Simulation summary

NiMo2O7 in P-1 by r2SCAN+U+rVV10 -> maximum on-site magnetic moment 1.68 Bohr magnetons, saturation magnetisation μ_0M_s 0.00 T, energy by which FM order is favored over the best competing order -6.6 meV per magnetic atom
rhombohedral Hf2Co3Ni in R-3m, rhombohedral by DFT (r2SCAN) -> maximum on-site magnetic moment 1.48 Bohr magnetons, saturation magnetisation μ_0M_s 0.46 T, magnitude of the spin polarisation of the Fermi-level density of states 33 %, energy by which FM order is favored over the best competing order 27 meV per magnetic atom
CuGeO3 in Pmma by hybrid DFT (HSE06) (remark: the magnetic order is undecided) -> maximum on-site magnetic moment 0.76 Bohr magnetons, saturation magnetisation μ_0M_s 0.00 T
rhombohedral LiThO2 in R-3m, rhombohedral by DFT (r2SCAN) (remark: the magnetic order is undecided) -> maximum on-site magnetic moment 0.24 Bohr magnetons, saturation magnetisation μ_0M_s 0.00 T, magnitude of the spin polarisation of the Fermi-level density of states 0.00 %, energy by which FM order is favored over the best competing order -3 meV per magnetic atom
monoclinic V2Ni4Cu3 in C2/m, monoclinic by DFT (r2SCAN) (remark: the magnetic order is undecided) -> maximum on-site magnetic moment 0.31 Bohr magnetons, saturation magnetisation μ_0M_s 0.00 T, magnitude of the spin polarisation of the Fermi-level density of states 0.00 %, energy by which FM order is favored over the best competing order -1 meV per magnetic atom
monoclinic TcIn15Al16Sb31Te in Cm, monoclinic by r2SCAN+rVV10 (remark: the magnetic order is undecided) -> maximum on-site magnetic moment 0.65 Bohr magnetons, saturation magnetisation μ_0M_s 0.01 T, energy by which FM order is favored over the best competing order -1 meV per magnetic atom
trigonal AgTiTe2 in P-3m1, trigonal by DFT (r2SCAN) (remark: the magnetic order is undecided) -> maximum on-site magnetic moment 0.96 Bohr magnetons, saturation magnetisation μ_0M_s 0.12 T, magnitude of the spin polarisation of the Fermi-level density of states 100 %, energy by which FM order is favored over the best competing order 2.5 meV per magnetic atom
rhombohedral Cs2Zr9C6Bi2Te2 in R-3, rhombohedral by DFT (r2SCAN) (remark: the magnetic order is undecided) -> maximum on-site magnetic moment 0.06 Bohr magnetons, saturation magnetisation μ_0M_s 0.03 T, magnitude of the spin polarisation of the Fermi-level density of states 19 %
MnMoTeO6 in P21212 by r2SCAN+U+rVV10 -> maximum on-site magnetic moment 4.20 Bohr magnetons, saturation magnetisation μ_0M_s 0.00 T, energy by which FM order is favored over the best competing order -10 meV per magnetic atom
cubic Ag4Ru4O13 in F-43m, cubic by DFT (r2SCAN) -> maximum on-site magnetic moment 1.27 Bohr magnetons, saturation magnetisation μ_0M_s 0.18 T, magnitude of the spin polarisation of the Fermi-level density of states 81 %, energy by which FM order is favored over the best competing order -39 meV per magnetic atom
monoclinic K2NaSrCaY3Mn4O16 in P21/m, monoclinic by DFT (r2SCAN) (remark: the magnetic order is undecided) -> maximum on-site magnetic moment 2.34 Bohr magnetons, saturation magnetisation μ_0M_s 0.20 T, energy by which FM order is favored over the best competing order -7.1 meV per magnetic atom
Mn2Pt5Cu in Cmmm by DFT (r2SCAN) -> maximum on-site magnetic moment 4.02 Bohr magnetons, saturation magnetisation μ_0M_s 0.89 T, magnitude of the spin polarisation of the Fermi-level density of states 17 %, energy by which FM order is favored over the best competing order 9 meV per magnetic atom
cubic Be31InTe32 in P-43m, cubic by DFT (r2SCAN) -> maximum on-site magnetic moment 0.19 Bohr magnetons, saturation magnetisation μ_0M_s 0.00 T
monoclinic Zr14N19 in C2/m, monoclinic by DFT (r2SCAN) (remark: the magnetic order is undecided) -> maximum on-site magnetic moment 0.15 Bohr magnetons, saturation magnetisation μ_0M_s 0.01 T, magnitude of the spin polarisation of the Fermi-level density of states 37 %, energy by which FM order is favored over the best competing order 0.0 meV per magnetic atom
orthorhombic LiCrSiO4 in Pnma, orthorhombic by r2SCAN+U (remark: the magnetic order is undecided) -> maximum on-site magnetic moment 2.45 Bohr magnetons, saturation magnetisation μ_0M_s 0.00 T, energy by which FM order is favored over the best competing order 0.0 meV per magnetic atom
triclinic RbV7O16 in P1, triclinic by DFT (r2SCAN) (remark: the magnetic order is undecided) -> maximum on-site magnetic moment 0.71 Bohr magnetons, saturation magnetisation μ_0M_s 0.00 T, magnitude of the spin polarisation of the Fermi-level density of states 0.00 %
orthorhombic YZn in Cmcm, orthorhombic by DFT (r2SCAN) (remark: the magnetic order is undecided) -> maximum on-site magnetic moment 0.14 Bohr magnetons, saturation magnetisation μ_0M_s 0.09 T, magnitude of the spin polarisation of the Fermi-level density of states 30 %
trigonal KCa2La5Eu4 in P-3m1, trigonal by r2SCAN+rVV10 -> maximum on-site magnetic moment 7.43 Bohr magnetons, saturation magnetisation μ_0M_s 0.77 T, magnitude of the spin polarisation of the Fermi-level density of states 22 %, energy by which FM order is favored over the best competing order 5 meV per magnetic atom
tetragonal CoZn3 in I4/mmm, tetragonal by r2SCAN+rVV10 -> maximum on-site magnetic moment 1.27 Bohr magnetons, saturation magnetisation μ_0M_s 0.24 T, magnitude of the spin polarisation of the Fermi-level density of states 58 %, energy by which FM order is favored over the best competing order 11 meV per magnetic atom
triclinic copper metavanadate in P-1, triclinic by DFT (r2SCAN) -> maximum on-site magnetic moment 0.67 Bohr magnetons, saturation magnetisation μ_0M_s 0.00 T, energy by which FM order is favored over the best competing order -8 meV per magnetic atom [experimental value: CuV2O6 (triclinic, P-1): ordered moment 0.7 μB (for Cu, 0 K, powder neutron diffraction with NMR extrapolation)]
FeCu2Al2 in I4/mmm by DFT (r2SCAN) -> maximum on-site magnetic moment 1.05 Bohr magnetons, saturation magnetisation μ_0M_s 0.00 T, magnitude of the spin polarisation of the Fermi-level density of states 0.00 %, energy by which FM order is favored over the best competing order -109 meV per magnetic atom
tetragonal Fe4CoSn4 in I4/m, tetragonal by DFT (r2SCAN) -> maximum on-site magnetic moment 2.68 Bohr magnetons, saturation magnetisation μ_0M_s 0.00 T, magnitude of the spin polarisation of the Fermi-level density of states 0.00 %, energy by which FM order is favored over the best competing order -20.2 meV per magnetic atom
triclinic NiIn5Nb6O24 in P-1, triclinic by DFT (r2SCAN) -> maximum on-site magnetic moment 1.91 Bohr magnetons, saturation magnetisation μ_0M_s 0.00 T, energy by which FM order is favored over the best competing order -4.9 meV per magnetic atom
trigonal Li6PuZr2N6 in P-31m, trigonal by DFT (r2SCAN) -> maximum on-site magnetic moment 3.56 Bohr magnetons, saturation magnetisation μ_0M_s 0.00 T, energy by which FM order is favored over the best competing order -7 meV per magnetic atom